How well do first-principles methods describe K2Zn(SO4)2·6H2O Tutton salt?

Density: calculated: r2SCAN 2.28 g/cm³; r²SCAN+U+rVV10 2.35 g/cm³ | expt.: 2.2458 g/cm³ (293 K)
Volume: calculated: r2SCAN 10.43 Å³/atom; r²SCAN+U+rVV10 10.12 Å³/atom | expt.: 10.62 Å³/atom (diffraction)